Simulation summary

When rhombohedral boron subnitride B13N2 is calculated with r²SCAN, the volume is 7 Å³/atom. As measured, it has a volume of 7.00 Å³/atom (297 K, diffraction).
When ThNi5 [P6/mmm] (+1.5% biaxial strain in the (0001) plane, other dimensions held) is calculated with LDA, the density of states within about 0.2 eV of the Fermi level is 1.217 states/eV per atom, the spin polarisation near the Fermi level is -12.27 % and the largest spin moment on one atom is 0.161 μB.
When zinc blende magnesium telluride is calculated with r²SCAN, the volume is 34 Å³/atom. Measurements on MgTe (P63mc) find a volume of 33.00 Å³/atom (diffraction).
We ran r²SCAN on HfZrN [Pm, no. 6] (-1.5% (001) biaxial strain) and found that its theoretical band gap is 0.0 eV.
When AuGaZr2O6 [Pmm2, no. 25] is calculated with PBEsol (remark: doubtful), the hole mass (harmonic mean over directions) is 2.319 m_e.
When RbGaCuN2 [P-4m2] is calculated with PBEsol, the density of states within about 0.2 eV of the Fermi level is 0.760 states/eV per atom.
We ran SevenNet-l3i5 (machine-learned potential) on LaFeS3 [Pm-3m, no. 221] (remark: without LO-TO splitting) and found that its top optical phonon is 273 cm-1.
We ran vdW-DF-C09 on hexagonal YAlO3 [P63/mmc] (+3% biaxial strain in the (11-20) plane) and found that its volume is 12 Å³/atom. When unstrained YAlO3 (P63/mmc) is measured, the volume is 12.34 Å³/atom (diffraction).
When In4As3P [P-43m, no. 215] (+2.4% (001) biaxial strain) is calculated with r²SCAN (remark: doubtful: differences from other cells or methods may come from unequal k-meshes, smearings or other settings), the lowest optical phonon at the zone centre (negative if imaginary) is 56.36 cm⁻¹.
We ran r²SCAN on MnZrO3 [R3c, no. 161] (-3% (0001) biaxial strain) (remark: doubtful) and found that its mean electron mass is 1.67 m_e.
When PdCuPtSn [F-43m, no. 216] is calculated with rSCAN, the density of states within about 0.2 eV of the Fermi level is 0.387 states/eV per atom and the mean Fermi velocity is 9.081 10⁵ m/s.
When Mg2SSe [P-4m2, no. 115] (+2% biaxial strain parallel to (001), zero out-of-plane strain) is calculated with r2SCAN+rVV10, the theoretical band gap is 3.3 eV.
We ran PBEsol on B2 AlRu [Pm-3m, no. 221] (-2% [111] uniaxial strain) (remark: without LO-TO splitting) and found that its top optical phonon is 354 cm-1.
When Mo4MnSi3 [I4/mcm, no. 140] is calculated with PBE, the volume is 14 Å³/atom.
We ran PBEsol on HgCdSe2 [P3m1, no. 156] and found that its volume is 29 Å³/atom.
We ran rVV10 on GaInNSb [P3m1, no. 156] (1 GPa) and found that its density of states within about 0.4 eV of the Fermi level is 0.286 states/eV per atom.
We ran GFN1-xTB (tight binding) on SnSi4C5 [P3m1] (+1.6% biaxial strain in the (0001) plane, other dimensions held) and found that its lowest optical phonon at the zone centre (negative if imaginary) is 88.22 cm⁻¹.
We ran rev-vdW-DF2 on PtCo3Ge2Si2 [Pm, no. 6] (12 GPa) and found that its theoretical band gap is 0.0 eV.
We ran PBEsol on Ag4CuInSn2 [Pm, no. 6] and found that its volume is 20 Å³/atom.
When Cu4In7Sb [R3m, no. 160] is calculated with PBE, the energy of formation is 0.0 eV/atom.
We ran PBE0 on Cu2InGaO4 [Pnnm] and found that its theoretical smallest direct gap is 2.615 eV.
When Ta2S5 [Cmmm, no. 65] (4.5 GPa) is calculated with PBEsol, the volume is 23 Å³/atom.
When SnWO5 [Pm] is calculated with PBE (remark: doubtful), the hole mass (harmonic mean over directions) is 2.181 m_e.
We ran PBEsol on Pb4SSe3 [Pmmm, no. 47] and found that its bulk modulus is 55 GPa.
When rock salt calcium monosulfide [Fm-3m, no. 225] is calculated with PBE, the volume is 23 Å³/atom. In experiments on CaS (Fm-3m), the volume is 23.03 Å³/atom (diffraction).
When a sheet of Ta2PbS6 is calculated with LDA, the work function is 6.1 eV.
We ran PW91 on Pt2SSe3 [P1, no. 1] and found that its density of states within about 0.4 eV of the Fermi level is 0.222 states/eV per atom.
When LaAgTi2O6 [P4/mmm] is calculated with PBE, the theoretical smallest direct gap is 2.123 eV.
We ran PBEsol on Mn5Si3 [P63/mcm] (+3% biaxial strain in the (0001) plane) and found that its lattice constant a is 6.862 Å, its lattice constant c is 4.451 Å, its density is 6.567 g/cm³, its mean distance to the nearest neighbour is 2.315 Å, its shortest distance from Si to its first shell of neighbours is 2.345 Å and its longest distance from Si to its first shell of neighbours is 2.679 Å. When unstrained Mn5Si3 (P63/mcm) is measured, the density is 6.02 g/cm³ (X-ray). When unstrained Mn5Si3 (hexagonal D8_8, P63/mcm) is measured, a = 6.91, c = 4.81 Å (300 K).
We ran vdW-DF-cx on Hf3NbSe8 [C2/m, no. 12] and found that its energy of formation is -1.1 eV/atom.
When MnPC [Pmm2] (on the lattice of RePC) is calculated with PBE, the net moment is 1.1 μB/atom.
When Ti3VO8 [C2/m, no. 12] is calculated with SCAN, the largest spin moment on one atom is 0.962 μB.